* RbVO3 in P4mm: r²SCAN+rVV10 net magnetic moment 0.00 μB per atom
* Ni2MnSi in Fm-3m: r2SCAN meta-GGA net magnetic moment 1.07 μB per atom
* V3Sc2F15 in P2/m, No. 10: r²SCAN+U net magnetic moment 0.00 μB per atom
* Rb2OsO2Br4 in I4/mmm: r²SCAN+rVV10 net magnetic moment 0.00 μB per atom
* Ni9Fe3Cr2P7 in P-6, No. 174: r2SCAN meta-GGA (remark: the magnetic order is undecided) net magnetic moment 0.40 μB per atom
* VF3 in Pnma: r²SCAN+U+rVV10 net magnetic moment 0.50 μB per atom
* Ru2SrAs2 in I4/mmm, No. 139: r2SCAN meta-GGA net magnetic moment 0.00 μB per atom
* VO2H2 in P-3m1, No. 164: r2SCAN meta-GGA net magnetic moment 0.00 μB per atom
* antifluorite sodium selenide: r²SCAN+rVV10 net magnetic moment 0.00 μB per atom
* IrBaP in P2_13, No. 198: r²SCAN+rVV10 net magnetic moment 0.00 μB per atom
* Ga2PtBr8 in C2/m, No. 12: r²SCAN+rVV10 net magnetic moment 0.00 μB per atom
* InTlGe2Se6 in P1, No. 1: r²SCAN+rVV10 net magnetic moment 0.00 μB per atom
* GaPt2Sc2 in Immm, No. 71: r2SCAN meta-GGA net magnetic moment 0.00 μB per atom
* ZnPtTi6N2 in Fm-3m, No. 225: r2SCAN meta-GGA net magnetic moment 0.10 μB per atom
* Fe2Sc in Fd-3m, No. 227: DFT (PBE) net magnetic moment 0.90 μB per atom [experiment: Fe2Sc (P63/mmc): saturation moment per atom 0.7733 μB (powder, 4 K, magnetometry)]
* Fe2Co4GaAs in P4/mmm: r2SCAN meta-GGA net magnetic moment 1.50 μB per atom
* SnBaLi2S4 in I-42m, No. 121: DFT (PBE) net magnetic moment 0.00 μB per atom
* MnRbF5 in C2/c, No. 15: r²SCAN+U net magnetic moment 0.00 μB per atom
* Pd3F10 in C2/m: r2SCAN meta-GGA net magnetic moment 0.15 μB per atom
* copper zinc silicon sulfide in Pmn2_1, No. 31: r2SCAN meta-GGA net magnetic moment 0.00 μB per atom
* Bi3SbTe3 in R3m: r²SCAN+rVV10 net magnetic moment 0.00 μB per atom
* LaTiRuO6 in P42/m: r2SCAN meta-GGA net magnetic moment 0.00 μB per atom
* IrTeCl in R3m, No. 160: r²SCAN+D4 net magnetic moment 0.00 μB per atom
* Pt3Th3Sb4 in P3m1, No. 156: r²SCAN+rVV10 net magnetic moment 0.00 μB per atom